[DFT-PBE] gallium(III) nitride: elastic Debye temperature = 610.6 K [expt.: Debye temperature = 600 K (wurtzite)]
[hybrid DFT (HSE06)] molybdenum disulphide, 2D sheet, uniaxial strain of +3% parallel to the shortest primitive vector: electron affinity = 4.45 eV
[HSEsol] ScGaP2O8 in P-4, +2% biaxial strain in the (001) plane: calculated band gap = 6.78 eV
[HSE06@PBE] BSb, sheet, +2% biaxial strain in its plane: electron affinity = 4.05 eV
[PBE+D3] Cs2SrZnBr6 in I4/m: mean electron effective mass = 0.33 electron masses
[AM05] dihafnium sulfide in P63/mmc, under biaxial strain of +1% in the (11-20) plane, other dimensions fixed: calculated band gap = 0.00 eV
[EAM (force field)] TaW2Mo in C2/m, C2/m order with 67% unlike pairs: shear modulus (Hill average) = 122.6 GPa, Young's modulus (Hill average) = 318.7 GPa, highest zone-centre vibration of the computed cell = 253.4 cm⁻¹, energy relative to the C2/m order with 44% unlike pairs = 6.462 meV/atom, Poisson's ratio (Hill average) = 0.300, longitudinal speed of sound in a polycrystal = 5.104 km/s
[DFT-PBE] rhombohedral BiAlO3, +2% isotropic strain within the (0001) plane: volume = 11.9 Å³ per atom
[RPBE] Zn4SeTe3 in P3m1: hole mass (harmonic mean over directions) = 0.213 m_e
[DFT-PBE] Ga3Zn in Pm-3m: volume = 17.9 Å³ per atom
[PBE+D3] trigonal tellurium: shear modulus (Hill average) = 20.46 GPa, Young's modulus (Hill average) = 49.97 GPa, elastic constant C11 = 45.09 GPa, elastic constant C12 = 10.55 GPa, elastic constant C13 = 25.59 GPa, elastic constant C33 = 75.17 GPa [expt.: shear modulus = 16.7 GPa (polycrystal, 298 K), Young's modulus = 41 GPa, C11 = 34.4 GPa (trigonal, single crystal, 298 K), C12 = 8.45 GPa (single crystal), C13 = 25.7 GPa (trigonal, single crystal, 298 K), C33 = 72.2 GPa (trigonal, adiabatic)]
[RPBE] oP10-iron tetraboride, pressure: 5 GPa: volume = 7.1 Å³ per atom [expt.: FeB4 (Pnnm) at ambient pressure: volume = 7.28 Å³/atom (diffraction)]
[DFT (r2SCAN)] Pb2HfTiO6 in P4/mmm, P4/mmm starting geometry: volume = 13.1 Å³ per atom
[PBE+D3(BJ)] InGa3S4 in P3m1, constrained to the InGa3Se4 lattice: mean distance to the nearest neighbour = 2.449 Å, mean distance from the S site to its 3 nearest neighbours = 2.449 Å
[MACE-MPA-0 (machine-learned potential)] Lu2Si2O7 in Fd-3m, +1% uniaxial strain along [110]: volume = 9.9 Å³ per atom [expt.: unstrained Lu2Si2O7 (C2/m): volume = 12.51 Å³/atom (293 K, diffraction)]
[DFT (LDA)] Bh CoPt in P-6m2, at 8 GPa: volume = 12.4 Å³ per atom [expt.: CoPt (P4/mmm) at ambient pressure: volume = 13.34 Å³/atom (diffraction)]